Compound & Space group & Case & Method & Result & expt. \\
\hline
A15 Mo3Ga & - & - & vdW-DF3-opt2 & mean atomic volume 15 Å3/atom & volume = 15.05 Å³/atom (35 K, diffraction) \\
orthorhombic perovskite lanthanum scandium oxide & - & based on the r2SCAN crystal structure & B3LYP & computed VBM–CBM gap 6.1 eV & band gap = 6.0 eV (onset of optical conductivity) \\
Ba5Nb4O15 & P-3m1 & - & revPBE+D3 & static dielectric constant κ 83 & static permittivity = 40 (ceramic, at microwave frequencies) \\
monticellite (CaMgSiO4) & Pnma & - & vdW-DF-cx & mean atomic volume 12 Å3/atom & volume = 12.20 Å³/atom (diffraction) \\